Simulation summary

Calculations on Ba4Mg4AlGa3 (space group I4mm, tetragonal) (-1.5% uniaxial strain parallel to [110]) with DFT (PBEsol) yield an atomic volume of 30 Å3/atom.
Calculations on B2PAs (space group I-42d, tetragonal) (+1.6% uniaxial strain parallel to [001]) with PET-MAD-S 1.6 (machine-learned potential) yield an atomic volume of 13 Å3/atom.
Calculations on NiTiO3 (space group R32, rhombohedral) (biaxially strained by -1.5% in the (0001) plane) with rigid-ion Morse (force field) (remark: not the ground state) yield an atomic volume of 10 Å3/atom. Experimentally, unstrained NiTiO3 (R-3) has a volume of 10.08 Å³/atom (diffraction).
Calculations on BaTeBr (space group Immm, orthorhombic) with MS1 yield an atomic volume of 41 Å3/atom.
Calculations on Ni (space group Pm-3n, cubic) with DFT (PBEsol) yield an atomic volume of 11 Å3/atom. Measurements on Ni (Fm-3m) find a volume of 10.94 Å³/atom (293 K, diffraction).
With DFT (PBEsol), we obtain for CrRh4CuAl2 (space group P4/mmm, tetragonal) an atomic volume of 13 Å3/atom.
Calculations on PtCu3 (space group P4/nmm) (-1.2% biaxial strain in the (001) plane) with MEAM (force field) yield an atomic volume of 13 Å3/atom.
Calculations on PtPdNi5 (space group Imm2) with DFT (PBEsol) yield an atomic volume of 12 Å3/atom.